When Zn6SSe5 (space group Cm) is calculated with r²SCAN, the formation energy is -0.86 eV per atom.
We ran r²SCAN on NiFeB<sub>2</sub> (space group Pmn2<sub>1</sub>) (remark: doubtful: it includes the strain energy of another functional's geometry) and found that its formation energy is -0.21 eV per atom.
When InCu<sub>2</sub>Ag (space group P4/mmm) is calculated with GGA-PBEsol, the density of states within about 0.4 eV of the Fermi level is 0.288 states/eV per atom.
When LiAg (space group R-3m) (1 + 1 superlattice) is calculated with GGA-PBEsol, the volume is 15.7 Å³ per atom. Experiment gives LiAg (Pm-3m) a volume of 15.90 Å³/atom (diffraction).
When Mo<sub>2</sub>Re<sub>2</sub>S<sub>2</sub>Se<sub>5</sub>Te (space group P3m1) (superlattice with a 2 + 2 repeat) is calculated with DFT-LDA, the density of states within about 0.4 eV of the Fermi level is 0.457 states/eV per atom.
When PbSnSi<sub>2</sub>CGe<sub>3</sub> (space group Pmm2) (superlattice with a 1 + 1 repeat) is calculated with GGA-PBEsol, the formation energy is 0.33 eV per atom.
When Zn<sub>3</sub>Hg<sub>2</sub>CdSe<sub>6</sub> (space group Cm) is calculated with PBE+D3(BJ) (remark: doubtful: it includes the strain energy of another functional's geometry), the formation energy is -0.46 eV per atom.
We ran PBE+D3(BJ) on a free-standing 2D crystal of Bi<sub>2</sub>Se<sub>2</sub>Te and found that its formation energy is -0.23 eV per atom.
When a sheet of WS2 (two layers, turned 180°, S over W) is calculated with optB88-vdW, the binding energy of the two layers is 0.417 J/m².
When a free-standing 2D crystal of Bi<sub>2</sub>Te<sub>3</sub> (180°-twisted bilayer, Te-on-Bi stacking) is calculated with HSE06@PBE (remark: doubtful), the electron affinity is 4.17 eV.
We ran PET-OMat-S (machine-learned potential) on NiPdPtMn (space group Pmmm) and found that its formation energy is -0.25 eV per atom.
When a free-standing 2D crystal of GaInSe<sub>2</sub> is calculated with PBE+D3 (remark: doubtful), the ionization potential is 5.83 eV.
We ran GGA-PBEsol on ordered Hf<sub>0.5</sub>Ti<sub>0.5</sub>W<sub>0.5</sub>Mo<sub>0.5</sub>Si<sub>2</sub> (space group Pmm2, No. 25) (1 + 1 superlattice) and found that its mean distance from Hf to its 12 nearest neighbours is 2.825 Å.
We ran DFT-LDA on a free-standing 2D crystal of MnS<sub>2</sub> (parallel-stacked bilayer, S on top of S) and found that its net magnetic moment is 0.91 μB per atom.
We ran GGA-PBEsol on CdZnSeTe (space group R3m) and found that its theoretical band gap is 0.50 eV.
We ran GFN1-xTB (tight binding) on a free-standing 2D crystal of BP (bilayer, 180° twist, B on top of B) and found that its binding energy of the two layers is 0.512 J/m².